DFT results

ordered In0.5Ga0.5Se, freestanding sheet by PBE+D3(BJ) -> lowest zone-centre optic mode frequency (negative when imaginary) 42.15 cm⁻¹
Au5CuSn6 (P-3m1), +1.6% biaxial strain in the (0001) plane by DFT (r2SCAN) -> calculated energy gap 0.00 eV
monoclinic lithium zirconium oxide (C2/c, monoclinic), -1.5% (001) biaxial strain by HSE06@PBE -> calculated minimum direct energy gap 5.822 eV [observed: unstrained Li2ZrO3 (C2/c): smallest direct gap 5.5 eV (powder, UV-vis diffuse reflectance)]
Li3SbNi2O6 (C2/c, monoclinic) by HSEsol -> magnetic moment 0.33 μ_B/atom
gallium monosulfide, freestanding sheet by PET-OMat-S (machine-learned potential) -> mean in-plane stiffness (2D Young's modulus) 75.07 N/m
TiRu2IrO8 (P2/m, monoclinic) by SevenNet-0 (machine-learned potential) (remark: without LO-TO splitting) -> highest phonon wavenumber at q = 0 (without LO–TO splitting) 712 cm⁻¹
Zr2TiPtSi4 (Pm, monoclinic), -1% (001) biaxial strain by optB88-vdW -> calculated energy gap 0.00 eV
BaV4Ag3O12 (Im-3, cubic) by PBE+U -> highest spin moment of any atom 0.750 μ_B
TiSi2O6 (C222, orthorhombic), under +1.5% shear between [001] and [100] by hybrid DFT (HSE06) -> calculated minimum direct energy gap 5.947 eV
gamma-GaSe (R3m), +2% biaxial strain in the (0001) plane, other dimensions held by PBE+D3(BJ) -> lowest zone-centre optic mode frequency (negative when imaginary) 54.84 cm⁻¹
Nb3Mo3NiAl (Pmm2, orthorhombic) by vdW-DF-C09 -> density of states within about 0.2 eV of the Fermi energy 1.236 states/eV per atom
HfVO4 (P21) by DFT (PBEsol) -> mean V-site bond distance (CN = 7) 2.017 angstrom